crystal & symmetry & system & theory & remark & result & observed \\
\hline
MoOs3 & Pmmn & - & HSE12s & - & volume 14 Å³/atom & - \\
ZnSb2O6 & C2/m & - & HSE06 hybrid DFT & - & calculated band gap 2.6 eV & ZnSb2O6 (P42/mnm): optical gap = 3.38 eV (the weak onset of a forbidden direct transition, at an unstated temperature, from a Tauc plot, on a single crystal) \\
TiMn4Al & F-43m & -1.5% biaxial strain in the (111) plane & r2SCAN meta-GGA & - & reflectance at 589 nm 68.20 %; refractive index at 589 nm 3.521; extinction coefficient at 589 nm 4.884; refractive index at 193 nm 0.875; extinction coefficient at 193 nm 2.482 & - \\
FePd2Au & P4/mmm & spins parallel & GGA-PBEsol & - & net magnetic moment 0.9 μB/atom & - \\
monoclinic ZrO2 & - & -1.5% uniaxial strain along [001] & GGA-PBEsol & - & energy relative to the unstrained cell 1.459 meV/atom; uniaxial stress, positive in tension -2.355 GPa & - \\
Ba5YC6 & C2/m & - & MACE-MPA-0 (machine-learned potential) & - & shear modulus (Hill average) 15.78 GPa; Young's modulus (Hill average) 42.03 GPa; Poisson's ratio (Hill average) 0.332; longitudinal speed of sound in a polycrystal 3.624 km/s; transverse speed of sound in a polycrystal 1.819 km/s; elastic Debye temperature 208.9 K & - \\
TiCo7 & P-6m2 & -0.75% biaxial strain in the (0001) plane & GGA-PBEsol & doubtful & net magnetic moment 1.0 μB/atom & - \\
MnPtTe & R3m & -0.5% uniaxial strain along [1-100] & PET-OMat-S (machine-learned potential) & - & volume 21 Å³/atom & - \\